DFT results

| Formula | Symmetry | Case | Functional | Remark | Result | measured |
|---|---|---|---|---|---|---|
| Be4CdZn3Se8 | P3m1 | - | r2SCAN meta-GGA | - | atomic volume 20.6 Å^3/atom | - |
| TaNb2TiN4 | P3m1 | in the TaNb2VN4 lattice | r2SCAN meta-GGA | - | calculated bandgap energy 0.00 eV | - |
| ordered Hf0.5Zr0.5O2 | C2/m | - | HSE06 hybrid DFT | - | calculated bandgap energy 5.77 eV | - |
| Sc3Te2Se | P-3m1 | uniaxially strained by -4.5% along [0001], zero transverse strain | rev-vdW-DF2 | - | calculated bandgap energy 0.00 eV | - |
| Li2MgGeSe4 | I-4 | - | PET-OMat-S+D3(BJ) (machine-learned potential) | - | formation enthalpy -0.91 eV/atom | - |
| B2CTe | I-42d | - | MN12-L | - | CBM effective mass 0.26 m_0 | - |
| BaPb2SrO4 | P4/mmm | - | WC | doubtful: it includes the strain energy of another functional's geometry | excess enthalpy over a mechanical mixture of Pm-3m Ba3SrO4 and Pm-3m Pb3SrO4 -16.36 meV per atom | - |
| Ag2AlGaS2Te2 | P1 | - | r²SCAN+D3(BJ)+SOC | - | hole effective mass (harmonic mean over directions) 0.331 m_0; excess enthalpy over a mechanical mixture of Cc AgAlSTe and Cc AgGaSTe 0.721 meV per atom | - |
| Y2SnMoO8 | I-4 | - | r²SCAN-L | - | calculated bandgap energy 2.54 eV | - |
| A15 Ta3Au | Pm-3n | uniaxial strain ε = +0.5% along [001] | MACE-MPA-0 (machine-learned potential) | without LO-TO splitting | highest phonon wavenumber at q = 0 (without LO–TO splitting) 88 1/cm | - |
| LaYCu2S4 | P-3m1 | -0.75% biaxial strain in the (11-20) plane | DFT (PBEsol) | - | atomic volume 26.6 Å^3/atom | - |
| PNO2F6 | C2/m | - | r²SCAN+D3(BJ) | without LO-TO splitting | highest phonon wavenumber at q = 0 (without LO–TO splitting) 2444 1/cm | - |
| Au4O3 | I4_1/amd | - | HSE06 hybrid DFT | - | density of states within about 0.4 eV of the Fermi energy 0.225 states/eV per atom | - |
| In3GaP3Sb | R3m | - | DFT (PBEsol) | - | lowest optical phonon frequency at Γ (imaginary shown as negative) 37.56 1/cm | - |
| Cs4Ca2MgZnAs4 | I-42m | - | PET-OMat-S (machine-learned potential) | - | B0 18 GPa | - |
| Fe5Rh | C2/m | - | MACE-MPA-0 (machine-learned potential) | - | B0 188 GPa | - |
| MgCd4S5 | R3m | -1.2% biaxial strain in the (11-20) plane | PET-MAD-S 1.6 (machine-learned potential) | - | elastic strain energy 1.933 meV per atom; average of the two in-plane principal stresses (tension taken as positive) -1.004 GPa | - |
| Ag3AuSe2 | R-3c | in the Na3AuSe2 lattice | ωB97X | - | calculated minimum direct energy gap 5.636 eV | unstrained Ag3AuSe2 (I4132): band gap = 0.9 eV (powder, diffuse reflectance) |
| CdIn4P4S | R3m | - | r2SCAN meta-GGA | without LO-TO splitting | highest phonon wavenumber at q = 0 (without LO–TO splitting) 331 1/cm | - |
| WVS3Se | P3m1 | (0001) in-plane biaxial strain of +1.5% | PBEsol+DMFT | - | largest local d moment surviving at long times in the paramagnet 0.551 μB; largest instantaneous d-shell magnetic moment 1.832 μB; effective mass enhancement 1.537 | - |
| W2Ru | Cmmm | - | HSE06 hybrid DFT | - | atomic volume 15.1 Å^3/atom | - |
| Rb2AuAs | Cmcm | - | HSE06 hybrid DFT | - | B0 18 GPa | - |
| CaCu4P2 | R-3m | under biaxial strain of +1% in the (0001) plane, other dimensions fixed | r2SCAN meta-GGA | - | density of states within about 0.2 eV of the Fermi energy 0.173 states/eV per atom; elastic strain energy 2.539 meV per atom; average of the two in-plane principal stresses (tension taken as positive) 2.697 GPa | - |
| SrC2 | C2/m | - | DFT (PBEsol) | - | lowest optical phonon frequency at Γ (imaginary shown as negative) 59.58 1/cm | - |